DFT results

Q: What does rev-vdW-DF2 give for a neutral vacant tin site in PbSnO2 [P4mm] (32-atom simulation cell)?
A: The calculated widest gap near the Fermi level is 0.872 eV and the calculated gap between filled and empty levels is 0.000 eV.

Task: estimate the PBEsol+D3(BJ) result for a neutral As-on-P antisite (next to 4 Al) in GaAl4P3As2 [Cm] (30-atom cell).
Answer: calculated widest gap near the Fermi level 1.346 eV and calculated gap between filled and empty levels 1.346 eV

Q: What does PBE0@PBE give for InGaSSe [P-3m1]?
A: The calculated widest gap near the Fermi level is 2.048 eV and the calculated gap between filled and empty levels is 2.048 eV.

Q: What does B3LYP give for a substitutional bismuth impurity at the cadmium site in CdZnNbVO7 [P1] (substituted fraction x = 1/4)?
A: The calculated widest gap near the Fermi level is 2.569 eV, the calculated gap between filled and empty levels is 1.121 eV, the net spin moment of the cell is 1 μB and the largest spin moment on one atom is 0.635 μB.

Q: What does DFT-PBEsol give for a neutral vacant oxygen site (site 1 of 3) in GeSi2O6 [C2] (36-atom simulation cell)?
A: The calculated widest gap near the Fermi level is 4.458 eV and the calculated gap between filled and empty levels is 4.458 eV.

Task: estimate the DFT-PBE result for a substitutional vanadium impurity at the titanium site in ZrTiO4 [C2/m] (substituted fraction x = 1/6).
Answer: calculated widest gap near the Fermi level 2.191 eV and calculated gap between filled and empty levels 0.820 eV
Experimentally, undoped ZrTiO4 (alloy, Pbcn) has a band gap of 3.65 eV (diffuse reflectance at room temperature).

Q: What does DFT-PBE give for GeSi3 [R3m] (+1% biaxial strain in the (0001) plane ({111} of the parent cubic lattice))?
A: The calculated widest gap near the Fermi level is 0.563 eV and the calculated gap between filled and empty levels is 0.563 eV.

Task: estimate the DFT (r2SCAN) result for GaP [R-3m].
Answer: calculated widest gap near the Fermi level 1.065 eV and calculated gap between filled and empty levels 1.065 eV
In the lab, GaP (phase not stated) shows a band gap of 2.25 eV (300 K, thermal band gap).

Task: estimate the DFT-PBE result for LiCuO [Cmme].
Answer: calculated widest gap near the Fermi level 1.151 eV and calculated gap between filled and empty levels 1.151 eV

Task: estimate the DFT-PBE result for Bi substituting for Mg in MgGaAlO4 [Imma] (1 in 4).
Answer: calculated widest gap near the Fermi level 2.154 eV and calculated gap between filled and empty levels 0.000 eV

Q: What does rev-vdW-DF2 give for a nanosheet of Ga6Te3SeS2?
A: The calculated widest gap near the Fermi level is 0.994 eV and the calculated gap between filled and empty levels is 0.994 eV.

Task: estimate the HSE06+D3(BJ)-ATM result for Cu2GaAlO4 [C2/m] (+2.4% biaxial strain in the (10-10) plane).
Answer: calculated widest gap near the Fermi level 2.601 eV and calculated gap between filled and empty levels 2.601 eV
Measurements on unstrained CuAl0.5Ga0.5O2 (alloy, R-3m) find a band gap of 2.84 eV (optical absorption).

Task: estimate the rVV10 result for a neutral vacant germanium site (next to 2 Se and 1 Te) in SnGe3TeSe3 [Pm] (32-atom simulation cell).
Answer: calculated widest gap near the Fermi level 0.391 eV and calculated gap between filled and empty levels 0.000 eV

Task: estimate the HSE06@PBE result for rock-salt LiF.
Answer: calculated widest gap near the Fermi level 11.55 eV and calculated gap between filled and empty levels 11.55 eV
Experiment gives it a band gap of 14.2 eV (bulk).

Q: What does DFT (r2SCAN) give for ZnAl2Se4 [Ama2]?
A: The calculated widest gap near the Fermi level is 2.127 eV and the calculated gap between filled and empty levels is 2.127 eV.
Measurements on ZnAl2Se4 (I-4) find a band gap of 3.52 eV (13 K, optical energy gap).

Task: estimate the DFT-PBEsol result for a neutral N vacancy in AlN [R-3m] (under +0.8% of biaxial strain in the (111) plane, 32-atom cell).
Answer: calculated widest gap near the Fermi level 3.072 eV and calculated gap between filled and empty levels 0.000 eV
As measured, undoped AlN (wurtzite, P63mc) has a band gap of 6.2 eV (298 K).